- L10 FeNi (P4/mmm), +2% isotropic strain within the (001) plane: EAM (force field) (remark: without LO-TO splitting) highest zone-center phonon frequency 523 cm-1
- Cd3Hg3SSe5 (P3m1): Stillinger-Weber (force field) (remark: without LO-TO splitting) highest zone-center phonon frequency 351 cm-1
- AlB2-type MgB2 (P6/mmm), +4.5% uniaxial strain along [1-100]: r2SCAN (remark: without LO-TO splitting) highest zone-center phonon frequency 697 cm-1
- InGaSb2 (P3m1), +2% isotropic strain within the (0001) plane: PBEsol (remark: without LO-TO splitting) highest zone-center phonon frequency 199 cm-1
- BN, sheet, uniaxial ε = -2.4% along the shortest lattice translation: LDA (remark: without LO-TO splitting) highest zone-center phonon frequency 1458 cm-1
- Mg7La (P4/mmm): r2SCAN (remark: without LO-TO splitting) highest zone-center phonon frequency 248 cm-1
- HgZnS2 (R3m), under 4 GPa: Stillinger-Weber (force field) (remark: without LO-TO splitting) highest zone-center phonon frequency 472 cm-1
- Ga3P2As (P3m1), uniaxial [0001] strain of +2.25%, laterally clamped: LDA (remark: without LO-TO splitting) highest zone-center phonon frequency 358 cm-1
- InGaS2 (P-6m2), in the InGaSe2 lattice: PBE+D3(BJ) (remark: without LO-TO splitting) highest zone-center phonon frequency 300 cm-1
- BaPb3Al2Ta2O12 (I4mm): PBEsol (remark: without LO-TO splitting) highest zone-center phonon frequency 920 cm-1
- antifluorite Mg2Si: PBEsol (remark: without LO-TO splitting) highest zone-center phonon frequency 281 cm-1; vs observed: highest zone-centre phonon 266.9 cm⁻¹ (300 K, infrared-active TO mode)
- delta′-LiAl3 (Pm-3m): r2SCAN (remark: without LO-TO splitting) highest zone-center phonon frequency 377 cm-1
- SnSiO4 (Cmmm), under 4 GPa: PBE (remark: without LO-TO splitting) highest zone-center phonon frequency 824 cm-1
- CoRuAl2 (P4/mmm), +3% strain applied along the [001] axis: PBEsol (remark: without LO-TO splitting) highest zone-center phonon frequency 365 cm-1
- Ge4Se3Te (Pm): rev-vdW-DF2 (remark: without LO-TO splitting) highest zone-center phonon frequency 208 cm-1
- ReO3-type WO3, +0.75% isotropic strain within the (110) plane: PBE (remark: without LO-TO splitting) highest zone-center phonon frequency 566 cm-1
- NbSiC2 (P6_3mc): PET-OMat-S (machine-learned potential) (remark: without LO-TO splitting) highest zone-center phonon frequency 695 cm-1
- MoSTe (R3m), -1.6% biaxial strain in the (0001) plane: r²SCAN+D3(BJ) (remark: without LO-TO splitting) highest zone-center phonon frequency 424 cm-1
- MnAg (Pm-3m): SevenNet-l3i5 (machine-learned potential) (remark: not the ground state; without LO-TO splitting) highest zone-center phonon frequency 161 cm-1
- Mo2SSe3, sheet, uniaxial ε = +4% along the shortest lattice translation: PBE (remark: without LO-TO splitting) highest zone-center phonon frequency 394 cm-1
- Hf2ZrSnS8 (R3m): SevenNet-l3i5 (machine-learned potential) (remark: without LO-TO splitting) highest zone-center phonon frequency 337 cm-1
- Ag3Se2 (P-42_1m): PET-OMat-S (machine-learned potential) (remark: without LO-TO splitting) highest zone-center phonon frequency 167 cm-1
- In3GaSb4 (Pmm2): MACE-MPA-0 (machine-learned potential) (remark: without LO-TO splitting) highest zone-center phonon frequency 191 cm-1
- GeCO4 (F-43m): PBE (remark: without LO-TO splitting) highest zone-center phonon frequency 1216 cm-1
- LaScGe (I4/mmm): r2SCAN (remark: without LO-TO splitting) highest zone-center phonon frequency 240 cm-1
- Sc3AlSi (Pm-3m): PBE (remark: without LO-TO splitting) highest zone-center phonon frequency 469 cm-1
- BiVO4 (Cmmm): PET-OMat-S (machine-learned potential) (remark: without LO-TO splitting) highest zone-center phonon frequency 649 cm-1; vs observed: BiVO4 (C2/c): highest zone-centre phonon 831 cm⁻¹ (295 K, Raman scattering)
- AlBO3 (R-3c), in the CrBO3 lattice: r2SCAN (remark: without LO-TO splitting) highest zone-center phonon frequency 1177 cm-1
- FePd (R-3m): MEAM (force field) (remark: without LO-TO splitting) highest zone-center phonon frequency 172 cm-1
- Pb2ZrTiO6 (Imm2): MACE-MPA-0 (machine-learned potential) (remark: without LO-TO splitting) highest zone-center phonon frequency 759 cm-1
- FeSi-type RuGe: PBEsol (remark: without LO-TO splitting) highest zone-center phonon frequency 297 cm-1
- Hg2MgS2Se (I-4m2): PBEsol (remark: without LO-TO splitting) highest zone-center phonon frequency 341 cm-1